Calculations on SiO2 (space group I-42d) with r²SCAN yield a magnetization M of 0.00 μB per atom.

With r²SCAN, we obtain for copper palladium fluoride (Cu₂Pd₃F₁₀) (space group P2₁/c) a maximal altermagnetic spin-splitting energy of 0.16 eV, an average altermagnetic (AM) splitting of opposite-spin bands of 0.032 eV and an energy gain of the most stable altermagnetic configuration over the lowest non-altermagnetic one of 9.6 meV per magnetic atom.

With r2SCAN+rVV10, we obtain for Rb2SnOSe2 (space group C2/m) an average volume per atom of 31.8 Å³/atom.

Calculations on LuBN₂ (space group I4̄2d) with r2SCAN+rVV10 yield a ΔEf of -1.27 eV/atom.

Calculations on manganese molybdenum oxide (MnMo₂O₇) (space group R3̄m) with r2SCAN+U yield a theoretical minimum direct band gap of 2.58 eV.

With r²SCAN, we obtain for ScF3 (space group Pnma) a B0 of 94 GPa. In experiments on ScF3 (Pm-3m), the bulk modulus is 60 GPa (powder, high-pressure diffraction in silicone oil).

Calculations on sodium manganese dioxide (NaMnO₂) (space group I4₁/amd) with r2SCAN+U yield a theoretical electronic band gap of 1.87 eV.

Calculations on titanium nitride fluoride (TiNF) (space group P4/nmm) with r2SCAN+rVV10 yield an average volume per atom of 11.4 Å³/atom.

With r2SCAN+rVV10, we obtain for potassium yttrium titanium telluride (KYTi₂Te₆) (space group P3̄1m) an average volume per atom of 35.0 Å³/atom.

With r²SCAN, we obtain for LiBC₂O₄F₂ (space group Cmcm) an average volume per atom of 11.3 Å³/atom.

Calculations on CaPt(OH)₆ (space group R3) with r2SCAN+rVV10 yield an average volume per atom of 9.0 Å³/atom.

Calculations on LiVCl3 (space group P63/mmc) with r2SCAN+U+rVV10 yield an average volume per atom of 28.9 Å³/atom.

With r²SCAN, we obtain for Yb₂LuO₂(BO₃) (space group P2/m) a maximum atomic magnetic moment μ_max of 0.13 μ_B, a μ_0M_s of 0.01 T and an energy gain of the FM state over the most stable alternative spin configuration of 4 meV per magnetic atom.

With r2SCAN+rVV10, we obtain for LiAl(BH₄)₄ (space group I4̄) a ΔEf of -0.18 eV/atom.

With PBE, we obtain for lithium aluminum boride (LiAlB₈) (space group Cmmm) a ΔEf of 0.15 eV/atom.

With r²SCAN, we obtain for CdCN2 (space group R-3m) an average volume per atom of 13.2 Å³/atom. In the lab, it shows a volume of 13.10 Å³/atom (diffraction).

Calculations on orthorhombic cobalt hydroxyfluoride with r2SCAN+U+rVV10 yield a ΔEf of -1.62 eV/atom.

With r²SCAN, we obtain for intermetallic NaBi (space group P4/mmm) an average volume per atom of 28.2 Å³/atom.

Calculations on intermetallic TbAu₂Pb₅ (space group P4/mmm) with r²SCAN yield an average volume per atom of 27.3 Å³/atom.

Calculations on potassium titanium fluoride (KTiF₄) (space group Cmcm) with r²SCAN yield an average volume per atom of 15.7 Å³/atom.

Calculations on Pd2As (space group P-62m) with r2SCAN+rVV10 yield a crystal density of 10.33 g/cm3, a formation energy ΔEcp relative to the most competing phases of 14 meV atom⁻¹, an atomisation energy per atom of 4.36 eV/atom and a density of states at the Fermi level of 0.54 per eV per atom. Experimentally, it has a density of 10.44 g/cm³ (β, Fe2P type (C22), X-ray density).

With r²SCAN, we obtain for nickel platinum nitride (Ni₃PtN) (space group Pm3̄m) a maximum atomic magnetic moment μ_max of 0.44 μ_B, a μ_0M_s of 0.34 T, an absolute value of the spin polarization at EF of 49 % and an energy gain of the FM state over the most stable alternative spin configuration of 7 meV per magnetic atom.

With r²SCAN, we obtain for LiAgMnTe2 (space group P-42m) a magnetization M of 0.00 μB per atom.

Calculations on intermetallic Ca₂In (space group Pnma) with r²SCAN yield an average volume per atom of 32.1 Å³/atom. As measured, it has a volume of 32.53 Å³/atom (diffraction).